DFT results

Task: estimate the M08-SO result for rhombohedral Ag2ZrCl6 (R-3) ((0001) plane strained biaxially by +1%).
Answer: theoretical Eg^dir 7.161 eV

Q: What does HSE06 hybrid DFT give for β-HgS (F-43m)?
A: The theoretical Eg^dir is 0.350 eV.
In the lab, HgS (F-43m) shows an optical gap of 0.54 eV (film, absorption edge from transmission and reflection).

Q: What does RS-DDH give for KIrSe2 (R-3m)?
A: The theoretical Eg^dir is 1.841 eV.

Task: estimate the HSE06+D3(BJ) result for monoclinic LiHgBr3 (C2/m) ((001) plane strained biaxially by +1%).
Answer: theoretical Eg^dir 3.016 eV, strain energy Es 0.500 meV per atom and ⟨σ∥⟩ (tension positive) 0.282 GPa

Q: What does HSE06+D3 give for orthorhombic CSe2 (carbon diselenide) (Cmce) (P = 4.5 GPa)?
A: The theoretical Eg^dir is 2.020 eV.

Q: What does HSE06 hybrid DFT give for monoclinic NaAuBaTeSe (P2) (ε = -2.4% along [010], all other strain components zero)?
A: The theoretical Eg^dir is 3.075 eV.

Q: What does HSE06 hybrid DFT give for rhombohedral ordered CaS0.5Se0.5 (R-3m) (ε_[0001] = +0.75%, uniaxial)?
A: The theoretical Eg^dir is 3.976 eV.

Q: What does r²SCAN0 give for Ga4Al2BAs7 (R3m)?
A: The theoretical Eg^dir is 1.494 eV.

Task: estimate the QSGW result for 1T-platinum disulphide (P = 3 GPa).
Answer: theoretical Eg^dir 1.267 eV

Task: estimate the PBEsol+D3(BJ) result for trigonal B3PAsSb (P3m1).
Answer: theoretical Eg^dir 1.491 eV

Q: What does M05-2X give for tetragonal BiCuSeO (P4/nmm) (P = 3 GPa)?
A: The theoretical Eg^dir is 4.539 eV.

Task: estimate the evGW0@r²SCAN result for SrZnOTe (P63mc).
Answer: theoretical Eg^dir 3.356 eV